First-principles data

1. InB3Sb2As2 (No. 38): HSE06 average volume per atom 19.2 Å3/atom
2. theta-TaN, -1.5% biaxial strain in the (10-10) plane: PBEsol average volume per atom 10.4 Å3/atom [observed: unstrained TaN (P-6m2): volume = 10.78 Å³/atom (diffraction)]